Simulation summary

Within DFT-HSE06, CsTl4F5 (R-3m) is found to have a computed energy gap of 3.6 eV.
RbCaAs (P4/nmm) was studied in DFT-r2SCAN, where its cell volume per atom equals 35 Å³ per atom.
MnThSe3 (Cmcm) was studied in r2SCAN+rVV10, where its mass per unit volume equals 7.32 g cm⁻³, its decomposition energy (negative if stable) equals -1 meV atom⁻¹ and its E_coh per atom equals 5.20 eV/atom.
SrCdSiS4 (I-4) was studied in DFT-r2SCAN, where its mass per unit volume equals 3.52 g cm⁻³, its decomposition energy (negative if stable) equals 16 meV atom⁻¹ and its E_coh per atom equals 4.06 eV/atom. Experimentally, SrCdSiS4 (orthorhombic) has a density of 3.559 g/cm³ (single crystal, calculated from X-ray cell).
ReSeBr3 (C2/m) was studied in r2SCAN+rVV10, where its mass per unit volume equals 6.65 g cm⁻³ and its E_coh per atom equals 3.42 eV/atom.
Within DFT-r2SCAN, V6SbTe (Pm-3) is found to have a cell volume per atom of 15 Å³ per atom.
Tm6MnBi2 (P-62m) was studied in DFT-r2SCAN, where its cell volume per atom equals 27 Å³ per atom.
Within DFT-PBE, Cs2Li2ZrTe4 (P4_2/mcm) is found to have a formation energy from the elements of -1.1 eV/atom.
AcBi2NiReO9 (P2_1) was studied in r2SCAN+U, where its cell volume per atom equals 14 Å³ per atom.
Cr2O3F (Pmn2_1) was studied in r2SCAN+U, where its formation energy from the elements equals -2.4 eV/atom.
Within RPBE against the same mixture, Cs4MnS4 (P-1) (compare: mixture) is found to have a ΔE_RPBE vs. competing-phase mixture of 49 meV atom⁻¹.
Within DFT-PBE, AgAuF8 (C2) is found to have a cell volume per atom of 16 Å³ per atom.
Within r2SCAN+U+rVV10, CsFeI4 (Pnma) is found to have a cell volume per atom of 46 Å³ per atom. Experimentally, CsFeI4 (P21/c) has a volume of 43.56 Å³/atom (diffraction).
pyrargyrite (Ag3SbS3) was studied in DFT-HSE06, where its computed min. direct gap equals 2.14 eV.
Within DFT-r2SCAN, cubic K2Sn2O3 is found to have an optical dielectric constant calculated with r2SCAN of 4.74.
TlNiO3 (R3) was studied in r2SCAN+U+rVV10, where its decomposition energy (negative if stable) equals 46 meV atom⁻¹.